Computed values

When Sr2GaVO6 (space group Fm-3m) is calculated with CHGNet 0.3.0 (machine-learned potential), the bulk elastic modulus is 139 GPa.
When Sn<sub>3</sub>N<sub>4</sub> (space group P31c) is calculated with HSE06@PBE, the computed band gap E<sub>g</sub> is 1.44 eV. Experimentally, Sn3N4 (Fd-3m) has a band gap of 1.6 eV (powder, soft X-ray absorption and emission spectroscopy).
When ZrNbSi2 (space group Immm) is calculated with PBEsol, the DOS within ~0.2 eV of E<sub>F</sub> is 0.452 states/eV per atom and the avg. Fermi velocity v<sub>F</sub> is 6.054 10⁵ m/s.
When Ba<sub>3</sub>ZrTi<sub>2</sub>O<sub>9</sub> (space group Pmm2) is calculated with r2SCAN+rVV10, the computed band gap E<sub>g</sub> is 2.50 eV.
We ran optB88-vdW on SnGeSTe (space group R3m) (+1.12% shear strain between [1-100] and [0001]) (remark: doubtful) and found that its directionally averaged hole effective mass (harmonic mean) is 0.139 m_e.
When Pb<sub>2</sub>Zr<sub>2</sub>N<sub>3</sub>F<sub>3</sub> (space group Pmmm) (at 10 GPa) is calculated with PBE, the first-shell F bond distance (max.) is 2.268 angstrom and the ΔV/V<sub>0</sub> is -7.155 %.
We ran PBEsol on Y<sub>2</sub>InGaO<sub>6</sub> (space group R3) and found that its ΔE<sub>f</sub> is -2.66 eV atom⁻¹.
We ran LDA on AuAlO<sub>2</sub> (space group P3m1) and found that its avg. Fermi velocity v<sub>F</sub> is 1.341 10⁵ m/s.
We ran PBE on bcc Al and found that its calculated density is 2.661 g cm⁻³, its average nearest-neighbor distance ⟨d<sub>NN</sub>⟩ is 2.797 angstrom, its length of lattice vector a is 3.229 angstrom and its average of the 8 shortest interatomic distances from the Al site is 2.797 angstrom. In experiments on Al (Fm-3m), the density is 2.7 g/cm³ (cast).
We ran Tersoff (force field) on SiGe (space group P3m1) (+3.6% biaxial strain in the (0001) plane) and found that its cell volume per atom is 22.5 A^3/atom.
When NbO (space group Pm-3m) (+1% biaxial strain in the (001) plane) is calculated with PBEsol, the DOS within ~0.2 eV of E<sub>F</sub> is 0.382 states/eV per atom, the strain energy E<sub>s</sub> is 4.748 meV per atom and the average in-plane stress (σ<sub>xx</sub> + σ<sub>yy</sub>)/2 (tensile > 0) is 6.032 GPa.
We ran PBE+D3(BJ) on HfVS<sub>4</sub> (space group C2/m) (spins alternating (110) planes) and found that its computed band gap E<sub>g</sub> is 0.00 eV.